HSE06@PBE predicts that a two-dimensional (2D) nanosheet of Sn3ZnO4 (Pmm2, orthorhombic) (1L nanosheet) (remark: doubtful) has an electron affinity of 2.2 eV. optB86b-vdW predicts that a two-dimensional (2D) nanosheet of SnGeSb4Te8 (P2/m, monoclinic) (number of layers: 2) has an electron affinity of 4.4 eV. HSE06@PBE predicts that the (11-20) ferroelectric LiNbO3 surface (10.3 Å thick film) has an electron affinity of 3.1 eV. Experimentally, LiNbO3 (R3c) has an electron affinity of 1.5 eV. HSE06@PBE gives the (001) surface of rock-salt AgCl (Fm-3m) (11.2 Å film) an electron affinity of 4.2 eV. When AgCl (Fm-3m) is measured, the electron affinity is 3 eV. DFT (LDA) gives the (11-20) Mg2PCl surface (P-6m2, hexagonal) (9.0 Å thick film) an electron affinity of 3.8 eV. vdW-DF-C09 predicts that the (001) Mg2ZnO3 surface (C2/m, monoclinic) (17.0 Å thick film) has an electron affinity of 3.3 eV. DFT (r2SCAN) predicts that the (10-10) hexagonal GaN surface (8.4 Å thick film) has an electron affinity of 4.0 eV. As measured, it has an electron affinity of 4.06 eV ((10-10) face, scanning tunnelling spectroscopy in vacuum). HSE06@PBE predicts that the (001) surface of rock-salt PbSe (Fm-3m) (18.3 Å film) has an electron affinity of 3.6 eV. In experiments on PbSe (Fm-3m), the electron affinity is 4.2 eV. r²SCAN+D4 predicts that a (100) film of In2NP (about 8 Å thick (on the ordered crystal's own axes), with Sb for the outermost P) has an electron affinity of 4.0 eV. rVV10 gives a sheet of Ga4Se3S (Cm) (2 layers) (remark: doubtful) an electron affinity of 4.4 eV. DFT (PBEsol) predicts that the (010) orthorhombic AgAlO2 surface (6.9 Å thick film) has an electron affinity of 5.0 eV. PBE0@PBE gives the (110) facet of zircon (ZrSiO4) (7.0 Å thick film) an electron affinity of 2.5 eV.